Simulation summary

Q: What does PBE0 give for beta-GeS2 [P21/c] (remark: it relaxed far from the starting structure)?
A: The unit cell dimension a is 6.814 Å, the b-axis lattice constant is 16.408 Å, the unit-cell parameter c is 13.433 Å and the β is 91.85 deg.
Measurements on it find a = 6.695, b = 16.037, c = 11.423 Å (monoclinic layered, single crystal, 300 K, single-crystal X-ray diffraction, on the paper's own axes).

Task: estimate the HSEsol result for rock-salt cerium nitride.
Answer: unit cell dimension a 5.130 Å
Experimentally, CeN (Fm-3m) has a = 5.044 Å (B1).

Task: estimate the rev-vdW-DF2 result for Cs$_2$W$_3$O$_{12}$Te [P6$_3$, no. 173].
Answer: unit cell dimension a 7.372 Å and unit-cell parameter c 12.366 Å
Experiment gives Cs2W3O12Te (P63) a = 7.328, c = 12.408 Å (296 K, diffraction).

Task: estimate the LDA result for VMg$_2$BiO$_6$ [Pnma, no. 62].
Answer: unit cell dimension a 11.970 Å, b-axis lattice constant 5.392 Å and unit-cell parameter c 7.829 Å